DFT results

| crystal | space group | system | functional | theoretical minimum direct band gap [eV] | observed |
|---|---|---|---|---|---|
| ordered In0.25Ga0.75N | R3m | shear strain of +1.5% between the [0001] and [1-100] directions | PBEsol+D3 | 0.616 | In0.25Ga0.75N (alloy, wurtzite, P63mc): band gap = 2.71 eV (film, spectroscopic ellipsometry) |